Calculated properties

We ran rVV10 on HgMoO4 [I41/a] and found that its average volume per atom is 13 Å^3/atom. As measured, HgMoO4 (C2/c) has a volume of 13.58 Å³/atom (diffraction).

We ran MACE-MPA-0 (machine-learned potential) on cubic CoTi₂O₄ [Fd3̄m] and found that its average volume per atom is 11 Å^3/atom.

When 2H-NbSe2 [P63/mmc] is calculated with r²SCAN+D3(BJ) (remark: doubtful: a label or description may not fit the structure that was computed), the average volume per atom is 22 Å^3/atom. Experiment gives it a volume of 21.44 Å³/atom (diffraction).

When Rb2ZnGeSe4 [P42/mcm] is calculated with DFT-PBEsol, the average volume per atom is 26 Å^3/atom.

When tetragonal Mg₂Pt₉Ni [P4/mmm] is calculated with hybrid DFT (HSE06), the average volume per atom is 15 Å^3/atom.

We ran DFT-PBEsol on orthorhombic Ag₂CdSiTe₄ [Ama2] (remark: doubtful: it relaxed to a cell whose proportions differ from the given one's by over 8%) and found that its average volume per atom is 31 Å^3/atom.

When trigonal GeSn₁₁ [P31m] is calculated with PET-OMAD-S (machine-learned potential), the average volume per atom is 34 Å^3/atom.

We ran DFT-PBEsol on monoclinic Pb₃Se₂Te [P2/m] and found that its average volume per atom is 30 Å^3/atom.

We ran DFT (r2SCAN) on B19 WIr and found that its average volume per atom is 15 Å^3/atom. Experiment gives WIr (Pmma) a volume of 14.78 Å³/atom (diffraction).

When ZrNbSi2As2 [P4mm] is calculated with WC, the average volume per atom is 17 Å^3/atom.

We ran DFT (r2SCAN) on hexagonal NdRh₆Ge₄ [P6̄m2] and found that its average volume per atom is 16 Å^3/atom.

When trigonal Au₂In₂Sb [P3m1] (pressurized to 3 GPa) is calculated with PET-OMAD-S (machine-learned potential), the average volume per atom is 23 Å^3/atom.

When orthorhombic TaTiNb₅Pd [Immm] is calculated with DFT (r2SCAN), the average volume per atom is 17 Å^3/atom.

When orthorhombic Ti₂NbPt [Ama2] is calculated with DFT-PBEsol, the average volume per atom is 16 Å^3/atom.

We ran DFT (r2SCAN) on monoclinic Bi₂Te₃O₁₀ [C2/c] (-2.25% (001) biaxial strain) and found that its average volume per atom is 16 Å^3/atom.

When tetragonal Mn₃AuN [P4̄m2] is calculated with MACE-MPA-0 (machine-learned potential), the average volume per atom is 13 Å^3/atom.

We ran DFT (r2SCAN) on trigonal LiCu₂F₆ [P321] (remark: doubtful: two programs disagree under PBEsol) and found that its average volume per atom is 10 Å^3/atom.

When cubic ScB₃N₄ [P4̄3m] is calculated with CHGNet 0.3.0+D3(BJ) (machine-learned potential), the average volume per atom is 8 Å^3/atom.

We ran PET-OMat-S (machine-learned potential) on monoclinic Zr₆CN₄O [C2] (-3% (001) biaxial strain) and found that its average volume per atom is 12 Å^3/atom.

When monoclinic YLuZn₂P₂O₂ [P2/m] is calculated with DFT (r2SCAN), the average volume per atom is 16 Å^3/atom.

When Co2Pt2Ni3 [R-3m] (-2.4% uniaxial strain along [1-100]) is calculated with DFT-PBEsol, the average volume per atom is 12 Å^3/atom.

We ran MACE-MPA-0 (machine-learned potential) on rhombohedral Ga₇PAs₆ [R3m] and found that its average volume per atom is 23 Å^3/atom.

When monoclinic Mg₃SnSi₂O₈ [C2/m] (+2% (100) biaxial strain) is calculated with hybrid DFT (HSE06), the average volume per atom is 12 Å^3/atom.

We ran PET-OMAD-S (machine-learned potential) on 10H-ZnS and found that its average volume per atom is 19 Å^3/atom. In the lab, it shows a volume of 19.76 Å³/atom (10-layer polytype, diffraction).

When VMoP2 [P63/mmc] is calculated with PET-MAD-S 1.6 (machine-learned potential), the average volume per atom is 14 Å^3/atom.

We ran PET-MAD-S 1.6 (machine-learned potential) on HfCuGa2 [Cmcm] (at 2 GPa) and found that its average volume per atom is 15 Å^3/atom.

We ran DFT-PBEsol on rhombohedral V₄N₃ [R3̄m] and found that its average volume per atom is 9 Å^3/atom.

We ran PET-OMAD-S (machine-learned potential) on orthorhombic Ti₆NbAl₅ [Cmmm] (+1.6% (010) biaxial strain) and found that its average volume per atom is 16 Å^3/atom.

When monoclinic Hg₈Cd₂SeS₅Te₄ [Cm] is calculated with DFT-PBEsol, the average volume per atom is 26 Å^3/atom.

When TaNbN2 [P-3m1] (+1.5% biaxial strain in the (11-20) plane) is calculated with AM05, the average volume per atom is 11 Å^3/atom.

When C14H14B2N2O12Pt [P-1] (at 3 GPa) is calculated with r²SCAN+D3(BJ), the average volume per atom is 9 Å^3/atom. As measured, C14H14B2N2O12Pt (P-1) at ambient pressure has a volume of 10.03 Å³/atom (173 K, diffraction).

We ran optB88-vdW on hcp Hf [P6₃/mmc] and found that its average volume per atom is 22 Å^3/atom. Experiment gives it a volume of 22.38 Å³/atom (diffraction).